First-principles data

When hexagonal TlCl3 (space group P-62c, no. 190) is calculated with r2SCAN+rVV10, the volume per atom is 27.1 A^3/atom.
When KScSeS (space group P3m1) is calculated with r2SCAN+rVV10, the volume per atom is 24.4 A^3/atom.
When orthorhombic Pr2FeCoSi6 (space group Amm2, no. 38) is calculated with r²SCAN, the volume per atom is 16.5 A^3/atom.
When hexagonal CaCuSb (space group P6_3/mmc, no. 194) is calculated with r2SCAN+rVV10, the volume per atom is 23.0 A^3/atom. Experiment gives CaCuSb (P63/mmc) a volume of 23.29 Å³/atom (diffraction).
When orthorhombic Ca2Ir2Ge (space group Immm, no. 71) is calculated with r²SCAN, the volume per atom is 20.4 A^3/atom.
We ran r²SCAN on trigonal KLiNb2O4 (space group P-3m1, no. 164) and found that its volume per atom is 11.0 A^3/atom.
When monoclinic Na2MoO4 (space group C2/m, no. 12) is calculated with GGA-PBEsol, the volume per atom is 14.4 A^3/atom. As measured, Na2MoO4 (Fd-3m) has a volume of 13.50 Å³/atom (298 K, diffraction).
We ran rev-vdW-DF2 on tetragonal PbInO2Cl (space group I4mm, no. 107) and found that its volume per atom is 18.5 A^3/atom.
We ran GGA-PBE on cubic MnPtBi (space group F-43m, no. 216) and found that its volume per atom is 22.0 A^3/atom.
When trigonal Pt2Al3 (space group P-3m1, no. 164) is calculated with r²SCAN, the volume per atom is 15.9 A^3/atom.
When Th2O2TeS (space group P4mm) (no spin) is calculated with r²SCAN, the volume per atom is 20.7 A^3/atom.
When cryolite-type Na3ScCl6 is calculated with HSE, the volume per atom is 24.1 A^3/atom.
We ran r2SCAN+rVV10 on cubic CuI (space group F-43m, no. 216) and found that its volume per atom is 26.2 A^3/atom. In experiments on CuI (P63mc), the volume is 28.51 Å³/atom (diffraction).
When orthorhombic ThSnS3 (space group Pnma, no. 62) is calculated with r2SCAN+rVV10, the volume per atom is 25.1 A^3/atom.
When Na8(O2)(PO4)2 (space group C2/m) is calculated with r²SCAN, the volume per atom is 12.8 A^3/atom.
When monoclinic CaPb2O5 (space group C2/c, no. 15) is calculated with r2SCAN+rVV10, the volume per atom is 15.1 A^3/atom.
When rhombohedral RbLiBi2O6 (space group R3, no. 146) is calculated with r²SCAN, the volume per atom is 18.2 A^3/atom.
When cubic MgIr2Se4 (space group Fd-3m, no. 227) is calculated with r²SCAN, the volume per atom is 21.6 A^3/atom.
We ran r²SCAN on rhombohedral Mg2Cu3Ga (space group R-3m, no. 166) and found that its volume per atom is 14.5 A^3/atom.
We ran r²SCAN on cubic Ba2La6Sb7 (space group Fm-3m, no. 225) and found that its volume per atom is 39.4 A^3/atom.
When rhombohedral Cu3RhCl6 (space group R3, no. 146) is calculated with GGA-PBEsol, the volume per atom is 21.2 A^3/atom.
When rhombohedral LiCo(CO3)2 (space group R-3, no. 148) is calculated with r²SCAN, the volume per atom is 8.5 A^3/atom.
When monoclinic K6Zn2O5 (space group C2/m, no. 12) is calculated with r²SCAN, the volume per atom is 19.7 A^3/atom.
When tetragonal PbVO3 is calculated with r2SCAN+U, the volume per atom is 13.7 A^3/atom. When it is measured, the volume is 13.49 Å³/atom (293 K, diffraction).
We ran r²SCAN on FeB-type YbCu and found that its volume per atom is 21.5 A^3/atom. When it is measured, the volume is 23.26 Å³/atom (diffraction).
We ran r²SCAN on NiAs-type BaO (space group P63/mmc) and found that its volume per atom is 20.5 A^3/atom.
When hexagonal Pd2BiTe (space group P-6m2, no. 187) is calculated with r²SCAN, the volume per atom is 22.2 A^3/atom.
When orthorhombic LaPd2Ge (space group Pnma, no. 62) is calculated with r2SCAN+rVV10, the volume per atom is 19.6 A^3/atom.
We ran r²SCAN on Cd3TeO6 (space group P21/c) and found that its volume per atom is 12.6 A^3/atom.
When β-Li2SO4 (space group P21/c) is calculated with r²SCAN, the volume per atom is 11.7 A^3/atom. In the lab, it shows a volume of 11.70 Å³/atom (diffraction).
When NaErCdF6 (space group P3) is calculated with r²SCAN, the volume per atom is 11.8 A^3/atom.
We ran r²SCAN on monoclinic La2W3O12 (space group C2/c, no. 15) and found that its volume per atom is 15.2 A^3/atom.